Simulation summary

When a two-dimensional (2D) nanosheet of platinum(IV) selenide (space group R-3m) (3-layer) is calculated with HSEsol, the theoretical lowest direct band-gap energy E_dir is 1.618 eV. When Sn2InSbSe5 (space group Cmc21) is calculated with HSE12s, the theoretical lowest direct band-gap energy E_dir is 1.370 eV. We ran HSE06 on the CdS3Zn2(010) surface (space group Cc) (5.9 Å thick film) and found that its theoretical lowest direct band-gap energy E_dir is 3.175 eV. When PdRb2SSe (space group Cmc2_1) is calculated with HSE06, the theoretical lowest direct band-gap energy E_dir is 2.523 eV. When ordered Cd0.8Zn0.2S (space group Imm2) is calculated with PBEsol, the theoretical lowest direct band-gap energy E_dir is 1.119 eV. We ran HSE06 on the ordered Ga0.4Al0.6P(11-20) surface (space group R3m) (5.8 Å thick film) and found that its theoretical lowest direct band-gap energy E_dir is 1.192 eV. We ran r²SCAN on the AgCl6Fr2Sc(110) surface (space group Fm-3m) (7.3 Å thick film) and found that its theoretical lowest direct band-gap energy E_dir is 3.928 eV. When K3Na3Bi2 (space group P3m1) is calculated with HSEsol, the theoretical lowest direct band-gap energy E_dir is 0.315 eV and the hole effective mass mh* harmonically averaged over directions is 0.406 mₑ. We ran HISS on the (11-20) surface of CsCaSbBr6 (space group P312) (14.7 Å film) and found that its theoretical lowest direct band-gap energy E_dir is 4.087 eV. We ran LDA on the AgAlCd2S4(100) surface (space group I-42m) (11.5 Å thick film) and found that its theoretical lowest direct band-gap energy E_dir is 1.197 eV. We ran HSE06 on disodium peroxide (space group Immm) and found that its theoretical lowest direct band-gap energy E_dir is 4.205 eV. We ran MGGAC on the CdLiPSe4(100) surface (space group I-4) (6.2 Å thick film) and found that its theoretical lowest direct band-gap energy E_dir is 2.985 eV. We ran HSE12 on the C2CsN5(001) surface (space group C2/c) (9.0 Å thick film) and found that its theoretical lowest direct band-gap energy E_dir is 6.164 eV. We ran HSE06 on the In3S6Sb(010) surface (space group P2_1/m) (3.8 Å thick film) and found that its theoretical lowest direct band-gap energy E_dir is 2.865 eV. We ran vdW-DF2 on the Ba2CI2N2(010) surface (space group C2/m) (4.7 Å thick film) and found that its theoretical lowest direct band-gap energy E_dir is 2.820 eV. We ran LDA on the (100) surface of RbKMgH4 (space group I4mm) (10.1 Å film) and found that its theoretical lowest direct band-gap energy E_dir is 2.537 eV. When the Be2MgP2(11-20) surface (space group P-3m1) (7.3 Å thick film) is calculated with HSEsol, the theoretical lowest direct band-gap energy E_dir is 2.051 eV. We ran HSE06 on a (010) surface slab of Ca2O6PbSn (thickness t ≈ 12 Å (ordered-cell indices), S substitution at the outermost O sites) and found that its theoretical lowest direct band-gap energy E_dir is 1.990 eV. When a two-dimensional (2D) nanosheet of S3SeSnTi (space group Pm) (thickness 1 layer) is calculated with LDA, the theoretical lowest direct band-gap energy E_dir is 0.409 eV. We ran PBEsol on the HgSTe4Zn4(100) surface (space group Imm2) (4.3 Å thick film) and found that its theoretical lowest direct band-gap energy E_dir is 2.114 eV. When the ordered Mg0.2Zn0.8O(010) surface (space group Immm) (8.5 Å thick film) is calculated with HISS, the theoretical lowest direct band-gap energy E_dir is 3.733 eV. In the lab, Mg0.2Zn0.8O (alloy, Fm-3m) shows a smallest direct gap of 4.73 eV (film, abstract says band gap). When C4Hf2SiZr (space group P3m1) is calculated with PBEsol, the theoretical lowest direct band-gap energy E_dir is 1.138 eV. When the (100) surface of Al2PAs (space group Pmn21) (7.9 Å film) is calculated with PBEsol, the theoretical lowest direct band-gap energy E_dir is 1.693 eV. When the Cd3S3TeZn(11-20) surface (space group P3m1) (6.2 Å thick film) is calculated with HSE06, the theoretical lowest direct band-gap energy E_dir is 2.664 eV. When the Cl3TlZn(001) surface (space group C2/m) (19.4 Å thick film) is calculated with HSE12 (remark: doubtful: the cell may not be fully relaxed), the theoretical lowest direct band-gap energy E_dir is 5.596 eV. We ran BEEF-vdW on the (11-20) surface of Cd4SnS3Te2 (space group R3m) (4.1 Å film) and found that its theoretical lowest direct band-gap energy E_dir is 1.987 eV. We ran HSE06 on O8P2W (space group P-3m1) and found that its theoretical lowest direct band-gap energy E_dir is 3.106 eV. When the BiCa2LaO6(11-20) surface (space group R-3) (12.0 Å thick film) is calculated with HISS+SOC, the theoretical lowest direct band-gap energy E_dir is 3.984 eV. When N2Sc4Se3 (space group C2/m) is calculated with r²SCAN, the theoretical lowest direct band-gap energy E_dir is 1.743 eV. We ran r²SCAN on the lutetium orthotantalate(001) surface (space group C2/m) (13.4 Å thick film) and found that its theoretical lowest direct band-gap energy E_dir is 4.477 eV. When the (010) surface of MgZn3S4 (space group Cm) (9.6 Å film) is calculated with r²SCAN+D3(BJ), the theoretical lowest direct band-gap energy E_dir is 3.244 eV. Experiment gives Zn0.75Mg0.25S (alloy, P63mc) a band gap of 3.95 eV (film, 300 K, optical transmission). When the SSe2Te2Zn5(100) surface (space group I-4m2) (6.1 Å thick film) is calculated with HSE06, the theoretical lowest direct band-gap energy E_dir is 2.346 eV.